Crystal  Space group  Case  Functional  Remark  Result  observed
Ni4GeSi3  R3  -  r2SCAN  -  average DOS within approximately ±0.2 eV of the Fermi level 0.314 states/eV per atom  -
SbTeI  P2_1/c  -  rev-vdW-DF2  -  formation energy from the elements -0.34 eV per atom  SbTeI (C2/m): formation enthalpy = -55.9 kJ/mol (at 298 K, by electromotive force measurements)
Al2SeS  P-3m1  on the lattice of Ga2SeS  PBE+D3(BJ)  without LO-TO splitting  highest phonon wavenumber at q = 0 (without LO–TO splitting) 474 1/cm  -
Th2Sn  I4/mcm  -  PBEsol  -  average DOS within approximately ±0.2 eV of the Fermi level 0.818 states/eV per atom; modulus of rigidity (Hill average) 37.59 GPa; aggregate Young's modulus Y (VRH) 97.49 GPa; C11 117.1 GPa; C12 66.97 GPa; C13 59.30 GPa  -
HfZrS2TeSe  Pm  -2.4% biaxial strain in the (001) plane  PBE+D3(BJ)  -  mean atomic volume 23.7 A^3/atom  -
CaInAs  P-62m  on the lattice of CaAgAs  MS2  doubtful  Fermi-level density of states 0.452 states/eV per atom  -
InGaN2  P3m1  +3% uniaxial strain along [11-20], other dimensions held  PBE  -  total energy per atom referenced to zero strain 8.475 meV per atom; uniaxial normal stress (compression negative) 6.471 GPa  -
AgCl  F-43m  +1% uniaxial strain along [110]  PBE  -  mean atomic volume 27.7 A^3/atom  unstrained AgCl (Fm-3m): volume = 21.33 Å³/atom (diffraction)